{"formula": "BaSrTi2O6", "sg": "Pmm2", "case": "SL with (m, n) = (2, 2)", "xc": "PBE", "volume per atom [A^3/atom]": 12.8}
{"formula": "GeSnO4", "sg": "P21/m", "xc": "rigid-ion Morse (force field)", "remark": "doubtful", "volume per atom [A^3/atom]": 11.7}
{"formula": "TiO2 (anatase)", "xc": "SevenNet-l3i5 (machine-learned potential)", "volume per atom [A^3/atom]": 11.7, "experiment": "volume 11.36 Å³/atom (diffraction)"}
{"formula": "Zn2SeS", "sg": "Cm", "xc": "Stillinger-Weber (force field)", "volume per atom [A^3/atom]": 21.4}
{"formula": "Al2B2N2AsP", "sg": "P-6m2", "case": "2 + 2 superlattice", "xc": "PBE+D3(BJ)", "volume per atom [A^3/atom]": 14.5}
{"formula": "CeLaTa2Se2", "sg": "P4mm", "xc": "LDA", "volume per atom [A^3/atom]": 24.3}
{"formula": "LiScSeS", "sg": "P-6m2", "case": "SL with (m, n) = (3, 3)", "xc": "PET-MAD-S 1.6 (machine-learned potential)", "volume per atom [A^3/atom]": 22.4}
{"formula": "HfZrTiSnO8", "sg": "P2", "case": "1 + 1 superlattice", "xc": "SevenNet-l3i5+D3(BJ) (machine-learned potential)", "volume per atom [A^3/atom]": 13.6}
{"formula": "zinc-blende SiGe", "sg": "F-43m", "case": "1 + 1 superlattice", "xc": "PBEsol", "volume per atom [A^3/atom]": 21.5}
{"formula": "Ba6PNBi2", "sg": "P-6m2", "case": "SL with (m, n) = (2, 2)", "xc": "PET-OMat-S+D3(BJ) (machine-learned potential)", "volume per atom [A^3/atom]": 37.2}
{"formula": "Cu2In5Sn", "sg": "P4mm", "xc": "BLYP", "volume per atom [A^3/atom]": 25.9}
{"formula": "NaAgIn2Se4", "sg": "I-4", "case": "SL with (m, n) = (1, 1)", "xc": "PBEsol", "volume per atom [A^3/atom]": 28.7}